Computed values

hexagonal intermetallic Co6Ir (P6_3/m) by r²SCAN → magnetic moment 1.7 μB/atom
Rh(BF4)F2 (P21/m) by r²SCAN → formation enthalpy -2.4 eV per atom
orthorhombic yttrium gallium phosphide Y2GaP3 (Imm2), spin-restricted by r2SCAN+rVV10 → formation enthalpy -1.4 eV per atom
triclinic Cs4Ag2VPS8 (P1) by HSEsol → magnetic moment 0.0 μB/atom
rhombohedral titanium ruthenium osmium antimonide Ti7Ru5Os4Sb4 (R3m) by r²SCAN → volume per atom 16 Å³/atom
trigonal sodium niobium selenide Na3Nb2Se6 (P-31m) by r²SCAN → maximum hopping amplitude t_max of the frontier d bands 0.235 eV, energy spread of the frontier d-orbital levels 0.11 eV, energy width W of the d bands nearest the Fermi level 1.29 eV, dimensionality of the strong-hopping network 2
triclinic K3Na(SeS)(CO3) (P1) by r²SCAN → bulk modulus 20 GPa
rhombohedral zinc silicate (Zn2SiO4) (R-3), spin-restricted by r2SCAN+U → ρ 4.26 g/cm3; vs lab value: Zn2SiO4 (willemite, R-3): density 4.04 g/cm³ (specific gravity of natural mineral)
cubic silicon dicarbodiimide (Si(CN2)2) (Pn-3m) by HSE06 → calculated lowest direct bandgap 5.56 eV
orthorhombic scandium nickel carbide Sc3NiC4 (Immm), (110) surface, spin-restricted by r²SCAN → surface formation energy 1.9 J/m^2
cubic Ba8Mn3Os4WO24 (Pm-3m) by r2SCAN+U → bulk modulus 140 GPa
tetragonal cobalt(II) oxide (CoO) (P4_2/mmc) by r2SCAN+U → largest atom-resolved magnetic moment 2.54 μ_B, magnetic polarization J 0.00 T, magnetic energy difference ΔE = E_other − EFM (lowest-energy other order) -57 meV per magnetic atom; vs lab value: CoO (Fm-3m): ordered moment 3.98 μB (for Co)
hexagonal Ac2O2Se (P6_3/mmc) by r2SCAN+rVV10 → bulk modulus 92 GPa
monoclinic NaBaCd2GeBi (P2_1/m) by r2SCAN+rVV10 → magnetic moment 0.0 μB/atom
orthorhombic zirconium iron silicide ZrFe4Si2 (Pnnm), (121) surface by r²SCAN → surface formation energy 2.2 J/m^2
monoclinic LaSmSiO5 (C2/c) by r²SCAN → ρ 5.60 g/cm3, formation energy ΔEcp relative to the most competing phases 11 meV atom⁻¹; vs lab value: LaSmSiO5 (P21/c): density 6.1 g/cm³ (solid solution)